DFT results

With DFT (r2SCAN), we obtain for Zn3S2Se [R3] a lattice parameter a of 6.701 Å, a c of 19.05 Å, a density ρ of 4.561 g cm⁻³ and an average nearest-neighbor distance of 2.351 Å.
Calculations on CoNi3Si8 [Cmmm] (-2% uniaxial strain along [001]) with DFT (PBE) yield a distance from Si to its farthest first-shell neighbor of 2.732 Å and a mean ε_trans of 0.611 %.
Calculations on Ta3V [Cmmm] with PET-MAD-S 1.6 (machine-learned potential) yield a V/N of 17.0 Å³ per atom.
Calculations on a two-dimensional structure of NiH2O2 with DFT (PBEsol) yield a conduction-band effective mass of 0.71 m₀.
Calculations on SnGe3 [P3m1, trigonal] with DFT-LDA yield a V/N of 24.9 Å³ per atom.
Calculations on HfTiN [Cmmm] (+2.4% uniaxial strain along [010], other dimensions held) with DFT (PBEsol) yield an average DOS within approximately ±0.2 eV of the Fermi level of 0.473 states/eV per atom, a total energy per atom referenced to zero strain of 10.06 meV atom⁻¹ and a uniaxial stress (+ tensile, − compressive) of 9.563 GPa.
With DFT (PBEsol), we obtain for MgCdSn2O6 [R3, rhombohedral] (at 10 GPa) (remark: doubtful) a harmonic mean of the directional hole effective masses of 2.094 m₀.
Calculations on InGaAl4N6 [P3m1, trigonal] (at 10 GPa) with PET-OMat-S (machine-learned potential) yield a V/N of 11.1 Å³ per atom.
Calculations on SiGe5N8 [Pm, monoclinic] with DFT (r2SCAN) yield a lattice parameter a of 7.966 Å, a unit cell dimension b of 3.052 Å, a c of 7.980 Å, a density ρ of 4.967 g cm⁻³, an average nearest-neighbor distance of 1.805 Å and an interaxial angle β in the conventional cell of 119.9 deg.
Calculations on Ga3Al5As8 [P3m1, trigonal] (+2.4% biaxial strain in the (11-20) plane) with DFT-LDA yield a harmonic mean of the directional hole effective masses of 0.149 m₀, a total energy per atom referenced to zero strain of 12.34 meV atom⁻¹ and a half-trace of the in-plane stress tensor (compression negative) of 3.609 GPa.
As measured, Li2PdAl (F-43m) has a = 6.033 Å (diffraction). With DFT (PBE), we obtain for Li2PdAl [F-43m, cubic] a lattice parameter a of 6.101 Å, a density ρ of 4.308 g cm⁻³ and an average nearest-neighbor distance of 2.642 Å.
Calculations on InAlPBi [R3m, rhombohedral] (-1.5% biaxial strain in the (0001) plane) with MACE-MPA-0 (machine-learned potential) yield a V/N of 29.1 Å³ per atom.